Computed values

Formula & Symmetry & System & Theory & Remark & Result & expt. \\
\hline
Sn$_{2}$O$_{3}$ & P2$_{1}$/c & (001) biaxial strain, ε = -0.75% & DFT-PBEsol & without LO-TO splitting & top zone-centre optical mode 631 cm^-1 & - \\
FeCoSi$_{2}$ & P4/mmm & - & MACE-MPA-0 (machine-learned potential) & - & V/N 10.2 Å3/atom & - \\
Ni$_{2}$Si$_{3}$ & P6$_{3}$/mmc & - & DFT-PBEsol & - & compression modulus 172 GPa & - \\
CaMg$_{2}$Bi$_{2}$ & P-3m1 & P = 1 GPa & DFT-PBEsol & - & lowest ω$_{opt}$(Γ) (< 0 if imaginary) 57.90 cm^-1; directionally averaged lattice thermal conductivity κ$_{L}$ at 300 K 4.761 W/(m K); lattice thermal conductivity perpendicular to the c axis at 300 K 4.534 W/(m K); lattice contribution to the c-axis thermal conductivity at 300 K 5.216 W/(m K); Tr(κ$_{L}$)/3 at 300 K with zero isotopic mass variance 4.782 W/(m K) & CaMg2Bi2 (P-3m1) at ambient pressure: thermal conductivity 2.91 W/(m K) (polycrystal, 295 K, less the electrons' part, measured total less Wiedemann-Franz electronic part); CaMg2Bi2 (P-3m1) at ambient pressure: thermal conductivity 2.9 W/(m K) (polycrystal, 302 K, less the electrons' part) \\
TaCrMn & Imma & - & DFT-PBEsol & - & lowest ω$_{opt}$(Γ) (< 0 if imaginary) 140.2 cm^-1 & - \\
CsRbSF$_{6}$ & P3m1 & - & PET-MAD-S 1.6 (machine-learned potential) & without LO-TO splitting & top zone-centre optical mode 609 cm^-1 & - \\
Sb2Se2Te & R3m & - & HSE06+D3(BJ) & - & calculated smallest direct gap 0.455 eV & - \\
SiGe3N4 & Pm & - & DFT (LDA) & - & average high-frequency dielectric constant 6.095; n$_{∞}$ (orientational average) 2.469 & - \\